DFT results

crystal	space group	case	theory	remark	result	measured
BiSc6Se4	Cmcm	-	r²SCAN+rVV10	-	bulk modulus 83 GPa	-
Ca16CrSi7O32	P1	(010) surface	DFT (r2SCAN)	-	γ_surf 1.0 J m⁻²	-
Li2GeVO5	P4/nmm, #129	-	r²SCAN+U	-	enthalpy of formation -2.3 eV/atom	-
Ni4Zn3Si(104) surface	P4/mmm, #123	-	DFT (r2SCAN)	on (104), with the saddle 0.33 eV below the gas	r2SCAN E_act for surface dissociation of H2 (gas-phase initial state) 0 eV	-
ZrNI	R-3m	-	optB86b-vdW	-	average volume per atom 21 Å3/atom	-
SrMoN2	P6_3/mmc, #194	-	DFT (r2SCAN)	-	theoretical density 7.13 g/cm³; crystal binding energy relative to isolated atoms 5.03 eV/atom; N(EF) 0.024 per eV per atom	-
Lu24Cu7WO48	P1, #1	-	r²SCAN+U	-	magnetic moment 0.0 μB per atom	-
Ag2ZrTe3	C2/m, #12	-	evGW0 from r²SCAN	-	Eg^dir (evGW₀) 1.15 eV	-
Ca2ZnAsN	P2_1/m, #11	-	r²SCAN+rVV10	-	average volume per atom 19 Å3/atom	-
Al2Te2Se	Imm2, #44	-	r²SCAN+rVV10	-	bulk modulus 30 GPa	-
NiZn4	I4/m, #87	-	DFT (r2SCAN)	-	average volume per atom 13 Å3/atom	-
TaNi(0001) surface	R-3m, #166	-	DFT (r2SCAN)	on the TaNi side of (0001), C next to Ta, H to Ni and Ta	activation barrier Ea for CH4(ads) dissociation calculated with the r2SCAN functional 0.59 eV; r2SCAN E_act for surface dissociation of CH4 (gas-phase initial state) 0.333 eV; CH4 dissociated-state energy with the fragments next to each other (r2SCAN meta-GGA) -0.67 eV; ETS for CH4 dissociation in r2SCAN 0.33 eV	-
ferrotapiolite (FeTa2O6)	-	-	hybrid DFT (HSE06)	-	theoretical E_gap 2.4 eV	-
TaFeGe(013) surface	Pnma, #62	spin polarisation off	DFT-PBEsol	-	vacuum work function 4.5 eV	-
defect chalcopyrite CdGa2S4(100) surface	I-4, #82	-	r²SCAN+rVV10	-	γ_surf 0.7 J m⁻²	-
Ca8GaCr7F40	P-1, #2	-	r²SCAN+U	-	shear modulus G 36 GPa; elastic modulus 93 GPa	-
RbAlMo2O8	P-3m1, #164	-	r²SCAN+rVV10	-	energy separation to the next conduction band at the CBM 0.00 eV; minimum energy spacing between the highest and second-highest valence bands near the band edge 0.07 eV; hole effective mass in the lightest direction 2.07 m0; effective hole mass mh* along the direction of largest mass 37.51 m0; splitting between the spin-up and spin-down valence band maxima 0.00 eV; energy separation to the next band at the valence band maximum 0.34 eV	-
PdCd7Si8As4P12	P1, #1	-	r²SCANh	-	theoretical density 4.35 g/cm³; energy above the convex hull of competing phases 43 meV atom⁻¹	-
LiSb3O8	C2/c, #15	-	DD-RSH-CAM with spin-orbit coupling	-	theoretical E_gap 4.7 eV	-
Hg8Cd7MoTe8S8	P1, #1	-	r²SCAN+rVV10	-	average volume per atom 30 Å3/atom	-
HoSc2Fe9	R-3m, #166	-	DFT (r2SCAN)	-	average vacancy-set energy 2.19 eV	-
ErFe5Al7	Imm2	-	DFT (r2SCAN)	4f moments left out	magnetic moment 0.8 μB per atom	ErFe5Al7 (alloy, I4/mmm): saturation moment per atom 0.1 μB (2 K, magnetization)
ordered MgTe0.5Se0.5	I-42d, #122	-	the study of doping limits (r²SCAN+rVV10, against HSE06's band edges)	-	n-type doping limit (E_CBM − EF) -0.39 eV; p-type Fermi-level pinning energy above the valence-band maximum 0.38 eV; minimum of the electron and hole doping limits -0.39 eV	-
β-As2Te3	-	-	G₀W₀@r²SCAN (with r²SCAN's spin-orbit coupling added)	-	theoretical smallest direct gap from G0W0 with spin-orbit coupling 0.36 eV; theoretical energy difference between the lowest direct and fundamental quasiparticle gaps (G₀W₀ including spin–orbit coupling) 0.03 eV	-
ScIr2Ga7	I4/mmm, #139	-	r²SCAN+rVV10	-	theoretical density 9.05 g/cm³; energy above the convex hull of competing phases 60 meV atom⁻¹; crystal binding energy relative to isolated atoms 4.56 eV/atom; N(EF) 0.43 per eV per atom	-
K6Si2O7	P2_1/c, #14	-	G₀W₀@r²SCAN	-	theoretical QP gap at the G0W0 level 6.83 eV	-
CsTaI6	C2/c	-	r²SCAN+rVV10	-	average volume per atom 40 Å3/atom	-
KAgIn	P2_1/m, #11	-	DFT (r2SCAN)	-	bulk modulus 20 GPa	-
SrIn2O4	Pnma, #62	start: r²SCAN	G₀W₀@r²SCAN	-	lowest direct QP gap from one-shot GW starting from r2SCAN 3.92 eV; minimum direct gap minus fundamental gap from G0W0 on top of r2SCAN 0.05 eV	optical gap 3.8 eV (from a Tauc plot, at an unstated temperature, by diffuse reflectance, on a powder)
Cu2MgSiSe3S	Cm, #8	-	derived from a search for surface states (r²SCAN)	-	fraction of the bulk semilocal band gap retained at the surface 100 %	-
Ba3Co10O17(0001) surface	R-3m, #166	-	RPBE	-	adsorption energy of atomic hydrogen at the GGA-RPBE level -0.55 eV; *CH3 adsorption energy ΔE from RPBE 0.86 eV; ΔE_H* − ΔE_CH3* from RPBE -1.41 eV	-
LiLa(CN2)2	P2_1/m, #11	-	DFT (r2SCAN)	-	average volume per atom 13 Å3/atom	-